Calculated properties

r2SCAN+D4 predicts that a two-dimensional (2D) nanosheet of aluminum selenide (AlSe) (#12) (thickness 1 layer) has a calculated band gap E$_g$ of 1.94 eV.

GGA-PBE predicts that neutral V$_\text{Mg}$ in h-MgO (#194) (simulation box of 32 atoms) has a M$_{tot}$ per cell of 1.955 Bohr magnetons and a maximum local spin moment of 0.296 Bohr magnetons.

GGA-PBE gives Bi$_\text{Hf}$ in HfPtS$_2$Se$_2$ (#44) (substituted fraction x = 1/4) a substitutional energy of 3.77 eV.

DFT-LDA predicts that a (001) film of Fe (about 10 Å thick) has a calculated band gap E$_g$ of 0.00 eV.

HSE06+D3(BJ) gives Cd$_\text{Al}$ (site 1 of 2) in aluminum tantalum niobium oxide (Al$_2$TaNbO$_8$) (#8) (substituted fraction x = 1/6) a calculated max. energy gap near E$_F$ of 3.684 eV, a calculated E$_{gap}$ (HOMO-LUMO) of 1.276 eV, a M$_{tot}$ per cell of 1 Bohr magnetons and a maximum local spin moment of 0.435 Bohr magnetons.

PET-OMAD-S (machine-learned potential) gives Au$_3$CuBi$_2$In$_2$Sn (#156) a cell volume per atom of 23.9 Å3/atom.

RPBE predicts that the (111) surface of Pd (Fm-3m) (4.5 Å film) has a vacuum work function of 5.04 eV. In the lab, it shows a work function of 5.55 eV ((111) face).

DFT-LDA gives neutral V$_\text{Ge}$ in GeSi$_2$ (#164) (biaxially strained by +1% in the (0001) plane ({111} in cubic notation), cell of 24 atoms, silicon-rich conditions) (remark: doubtful) a defect formation energy of 3.30 eV.

revPBE predicts that the (100) facet of cassiterite (SnO$_2$) (11.9 Å thick layer) has an EA of 6.30 eV. When SnO2 (P42/mnm) is measured, the electron affinity is 4.9 eV.

GGA-PBE predicts that V substituting for Zr (site 1 of 2) in HfZr3O8 (Immm) (1 in 6) has a substitutional energy of 4.12 eV.

vdW-DF2 predicts that the (100) facet of strontium lanthanum tantalum arsenide (Sr$_2$LaTaAs$_4$) (#12) (21.4 Å thick layer) (remark: doubtful: it includes the strain energy of another functional's geometry) has a surface energy per unit area of 1.21 J m-2.

GGA-PBEsol predicts that Pb replacing Mg (PbMg) (4-fold site) in Au1 Mg2 Sn2 Zn1 (R3m, #160) (substituted fraction x = 1/8) has a unit cell dimension a of 4.558 Å, a unit cell dimension c of 22.33 Å, an average nearest-neighbor distance at the 4-coordinate dopant site of 2.858 Å and a relative change in mean atomic volume of 2.780 %.